Computed values

Calculations on Sn3S5Se (P3m1) (-1.5% uniaxial strain along [0001]) with PBE+D3(BJ) yield a ⟨ε⊥⟩ of 0.155 %.

Experimentally, unstrained HfSiO4 (I41/amd) has a volume of 10.73 Å³/atom (diffraction). Calculations on HfSiO4 (Cmmm) (+2.4% biaxial strain in the (001) plane) with AM05 yield a cell volume per atom of 10.4 A^3/atom.

Calculations on TaWCo6 (P-6m2) ((11-20) in-plane biaxial strain of -0.75%) with GGA-PBEsol yield a cell volume per atom of 11.2 A^3/atom.

Calculations on TiNbNO3 (P2_1) with MACE-MPA-0 (machine-learned potential) yield a B0 of 166 GPa.

With r2SCAN+rVV10, we obtain for PbZnTe2 (P6_3mc) a softest optical mode frequency at q = 0 (negative if unstable) of 19.24 cm^-1.

Calculations on AlOCl (Pmmn) with GLLB-SC yield a calculated E_gap of 9.34 eV.

With GGA-PBE, we obtain for TiSi (Cmmm) ((001) in-plane biaxial strain of -1%) a softest optical mode frequency at q = 0 (negative if unstable) of 134.0 cm^-1.

With DFT-LDA, we obtain for K2SnCl6 (Fm-3m) (uniaxial [110] strain of -1.2%) a me* of 0.36 m₀.

With GGA-PBEsol, we obtain for BaSb2O6 (P-31m) ((0001) in-plane biaxial strain of +2.4%) (remark: without LO-TO splitting) an ω_max(Γ) of 629 cm^-1.

With MACE-MPA-0+D3(BJ) (machine-learned potential), we obtain for perovskite SrSnO3 (Pnma) a total energy with respect to the Pm-3m structure of -48.54 meV per atom.

With GGA-PBE, we obtain for AgAuCu2Sn4 (P3m1) (in the CoAuCu2Sn4 lattice) a mean nearest-neighbour distance of 2.624 Å and a ⟨dNN⟩ (Ag site, 8-fold coordination) of 2.792 Å.

Calculations on BaSrZr2O6 (Amm2) ((100) in-plane biaxial strain of +1.5%) with GGA-PBEsol yield a unit cell dimension a of 8.242 Å, a b-axis lattice constant of 5.966 Å, a lattice parameter c of 5.983 Å, a mass density of 5.684 g/cm3, a mean nearest-neighbour distance of 2.196 Å and a distance from oxygen to the closest atom in its first coordination shell of 2.049 Å.